First-principles data

HISS gives the (010) surface plane of rubidium lithium lead oxide (Rb2Li2PbO4) in #12 (6.9 Å thick) a theoretical E_g of 2.71 eV.
PBEsol+D3 predicts that a two-dimensional crystal of AsSeCl in #12 (3-layer stack) has a theoretical E_g of 1.08 eV.
HSE gives the fluorite calcium difluoride (311) surface (6.5 Å thick) a theoretical E_g of 8.09 eV. Measurements on bulk CaF2 (Fm-3m) find a band gap of 12.0 eV.
r²SCAN gives the ZnHgSeTe (100) surface in #31 (6.4 Å thick) a theoretical E_g of 1.54 eV.
HSE predicts that Al2ZnSiN4 in #121 has a theoretical E_g of 4.54 eV.
N12 predicts that the (11-20) surface plane of TiNbNi2Zn2 intermetallic in #164 (8.5 Å thick) has a theoretical E_g of 0.00 eV.
HSE predicts that the (100) surface of arsenopyrite-type RhP2 in P21/c (15.8 Å film) has a theoretical E_g of 0.34 eV. Experimentally, bulk RhP2 (P21/c) has an optical gap of 1.0 eV (300 K, direct, approximate).
r²SCAN predicts that hafnium platinum aluminum antimonide (Hf2Pt2AlSb) in #122 has a theoretical E_g of 1.15 eV.
r²SCAN gives ZrInSeS in R3m a theoretical E_g of 0.00 eV.
HSE predicts that the (101) surface plane of Ta2Al intermetallic in #140 (13.9 Å thick) has a theoretical E_g of 0.00 eV. In the lab, bulk Ta2Al (P42/mnm) shows a band gap of 0 eV (metallic, no gap).
HISS+SOC predicts that the (10-10) surface plane of yttrium platinum aluminum germanide (Y3PtAl3Ge2) in #189 (12.0 Å thick) has a theoretical E_g of 0.00 eV.
r²SCAN+D4 gives magnesium zinc oxide (MgZnO2) in #51 a theoretical E_g of 3.27 eV. Experiment gives Mg0.5Zn0.5O (alloy) a band gap of 4.5 eV (film).